intermetallic MnFePtNi (#99), biaxially strained by +1.5% in the (100) plane by MACE-MPA-0 (machine-learned potential) → volume 13.6 Å^3/atom
rocksalt hafnium(III) nitride (#225) by GGA-PBE (remark: without LO-TO splitting) → highest phonon wavenumber at q = 0 (without LO–TO splitting) 487 cm-1
magnesium dibromide (#166), in the unit cell of MgCl2 by PBE+D3(BJ) → avg. NN distance r_NN 2.588 Å, ⟨d⟩ from the Br site to its 3 NNs 2.588 Å
RhIrO4 (Cmmm), at 12 GPa by GGA-PBEsol → distance from Ir to its farthest first-shell neighbor 1.952 Å, ΔV/V_0 -3.918 %
rhodium lead germanide (Rh6PbGe) (#187), biaxially strained by -1.2% in the (0001) plane by SevenNet-0 (machine-learned potential) → volume 15.2 Å^3/atom
Fe2HfTiO6 (R3), at 1.5 GPa by DFT-LDA → magnetic moment 0.00 Bohr magnetons per atom
fcc nickel, under 4.5 GPa by DFT-LDA → magnetic moment 0.60 Bohr magnetons per atom; vs experiment: Ni (Fm-3m) at ambient pressure: saturation moment per atom = 0.6 μB (bulk value)
ReVS4 (P-3m1) by PBE+D3(BJ) → DOS near E_F (about ±0.4 eV) 0.692 states/eV per atom, spin polarisation in the vicinity of the Fermi level -5.13 %, highest spin moment of any atom 0.452 Bohr magnetons
ordered In0.5Ga0.5N (#156) by r²SCAN → volume 13.5 Å^3/atom
hafnium titanium niobium silicide (HfTi2NbSi4) (#47), biaxially strained by +2.4% in the (001) plane by r²SCAN → distance from Nb to its farthest first-shell neighbor 2.968 Å, (001) out-of-plane strain -2.233 %
ordered In0.25Ga0.75N (#38), biaxially strained by -0.5% in the (010) plane by GFN1-xTB (tight binding) → strain energy 0.357 meV/atom, mean in-plane stress σ_∥ (positive = tensile) -0.870 GPa
CsCl-type LaCd (#221) by SevenNet-0 (machine-learned potential) → bulk elastic modulus 44 GPa
BiSbSeTe2 (#8) by r2SCAN+D3(BJ) → lattice constant a 20.66 Å, b-axis length 4.256 Å, lattice parameter c 7.365 Å, volumetric mass density 6.879 g/cc, avg. NN distance r_NN 2.921 Å, β angle of the conventional unit cell 97.62 deg
ordered Cs0.5Rb0.5Cl (#164) by GGA-PBE → conduction-band effective mass 0.42 m0
palladium nickel germanide (PdNiGe2) (#11), biaxially strained by +1.5% in the (010) plane by GGA-PBE → volume 15.3 Å^3/atom
zirconium oxide (Zr3O) (#182), biaxially strained by +1.5% in the (10-10) plane by MACE-MPA-0 (machine-learned potential) → volume 18.6 Å^3/atom; vs experiment: unstrained Zr3O (R-3c): volume = 17.83 Å³/atom (diffraction)
yttrium indium nitride (YIn2N3) (#164) by r2SCAN+rVV10 → wavenumber of the lowest-lying optical phonon at the Brillouin zone centre (negative if imaginary) 103.9 cm-1
intermetallic Li2Sn5 (#127) by MS2 (remark: doubtful: the k-mesh, or the interpolation on it, may be too coarse) → DOS near E_F (about ±0.4 eV) 0.336 states/eV per atom
ordered WS1.25Se0.75 (#8), +1% strain along the [001] axis, no transverse cell relaxation by GFN1-xTB (tight binding) → conduction-band effective mass 0.60 m0
GeTi3O8 (Cmmm) by GGA-PBE → hole effective mass (harmonic mean over directions) 2.137 m0
yttrium lutetium aluminum oxide (YLuAl2O6) (#146) by GGA-PBEsol (remark: doubtful: it includes the strain energy of another functional's geometry) → formation energy -3.34 eV atom⁻¹
barium zirconium lead oxide (Ba2ZrPbO6) (#123), biaxially strained by +1.5% in the (001) plane by GGA-PBE (remark: doubtful: the gap is so narrow that the bands may be crossed or inverted) → theoretical E_g^dir 0.483 eV
InZrCN (P4/mmm) by rSCAN → DOS near E_F (about ±0.2 eV) 0.184 states/eV per atom, Fermi velocity averaged over the Fermi surface 7.625 10⁵ m/s
calcium chromium oxide (Ca4Cr3O10) (#139) by PBE+U → highest spin moment of any atom 2.360 Bohr magnetons